Simulation summary

crystal & symmetry & case & functional & remark & result & measured \\
\hline
rhombohedral Mg2HfSbO6 & #146 & - & SevenNet-0 (machine-learned potential) & - & elastic modulus C44 65.75 GPa; ν (Hill average) 0.302; v_L (polycrystal) 6.022 km s⁻¹; polycrystalline transverse sound velocity 3.205 km s⁻¹; Debye temperature (elastic) 465.3 K & - \\
RuZrNbN2 & R3m & - & DFT-r2SCAN & - & lattice parameter a 3.134 Å; c lattice constant 21.98 Å; calculated density 8.345 g/cm³; average nearest-neighbor distance 2.142 Å & - \\
cubic MnGa4 & #229 & - & DFT-PBEsol & - & magnetic moment 0.00 μB/atom & - \\
orthorhombic ZrNiGe & #62 & uniaxial strain ε = -1% along [010] & PBEsol+DMFT & - & largest local d moment surviving at long times in the paramagnet 0.039 Bohr magnetons; largest instantaneous d-shell magnetic moment 1.014 Bohr magnetons; quasiparticle mass enhancement 1.168 & - \\
B19 VPt & - & pressurized to 2.5 GPa & mBEEF & - & volume 13.5 A^3/atom & VPt (P4/mmm) at ambient pressure: volume 14.08 Å³/atom (diffraction) \\
triclinic ordered LaIn0.25Ga0.75O3 & #2 & - & B1WC & - & calculated minimum vertical band gap 4.931 eV & - \\
BaMg2P2O8 & P-3 & -1% biaxial strain in the (0001) plane & DFT-HSE06 & - & calculated E_g 6.74 eV & - \\
V2Cu3Ni3 & Pmmm & +3.6% uniaxial strain along [010] & DFT-PBEsol & - & volume 11.6 A^3/atom & - \\
GeSiO4 & C2221 & - & PET-OMat-S (machine-learned potential) & - & volume 15.3 A^3/atom & - \\
cubic Ir7Sn & #225 & uniaxial strain ε = +0.8% along [110] & DFT-r2SCAN & - & DOS near E_F (about ±0.2 eV) 0.748 states/eV per atom; strain energy E_s 1.311 meV atom⁻¹; uniaxial stress σ (positive in tension) 3.567 GPa & - \\
Mg4ZnSSe4 & P1 & -1% uniaxial strain along [001] & DFT-HSE06 & - & calculated E_g 3.48 eV & - \\
Y3Tl & Pm-3m & +0.75% biaxial strain in the (111) plane & DFT-HSE06 & without LO-TO splitting & highest optical phonon frequency at Γ 168 1/cm & - \\
orthorhombic AgMnTiS4 & #74 & - & DFT-PBEsol & - & volume 18.3 A^3/atom & - \\
tetragonal AgCuBi2O2S2 & #115 & - & v2-sregTM & - & orientationally averaged effective hole mass (harmonic average) 0.604 m0; median optical transition energy E_med 4.334 eV & - \\
trigonal ScSiTe3 & #162 & - & r2SCAN+D3(BJ) & - & bulk modulus K 26 GPa & - \\
tetragonal Sc2Ti2CdSb & #107 & - & r2SCAN+rVV10 & - & magnetic moment 0.62 μB/atom & - \\
trigonal ScCsTe2O8 & #164 & using the ScCsSe2O8 cell parameters & DFT-PBEsol & - & CBM effective mass 0.52 m0 & - \\
CuAgGe4N6 & Amm2 & - & r2SCAN+rVV10 & - & calculated density 6.106 g/cm³; average nearest-neighbor distance 1.899 Å; lattice parameter a 36.14 Å; cell length b 3.125 Å; c lattice constant 5.257 Å; mean distance between the germanium site and the 2 closest atoms 2.032 Å & - \\
tetragonal Cd3InTa2Pd18 & #107 & - & DFT-r2SCAN & - & volume 15.7 A^3/atom & - \\
orthorhombic ZrRh6Au2 & #71 & - & SOGGA & - & DOS near E_F (about ±0.2 eV) 1.206 states/eV per atom & - \\
tetragonal ordered ZnS0.8Te0.2 & #82 & - & DFT-r2SCAN & - & volume 21.1 A^3/atom & - \\
ZnIn2Se4 & R3m & +3% biaxial strain in the (0001) plane & HSE06+D3 & - & strain perpendicular to the (0001) plane -2.506 % & - \\
orthorhombic V2Fe3Sn3 & #47 & using the Mn2Fe3Sn3 cell parameters & DFT-PBEsol & - & magnetic moment 0.74 μB/atom & - \\
rhombohedral BaIn2SnO6 & #148 & - & SevenNet-0 (machine-learned potential) & - & wavenumber of the lowest-lying optical phonon at the Brillouin zone centre (negative if imaginary) 70.25 1/cm & - \\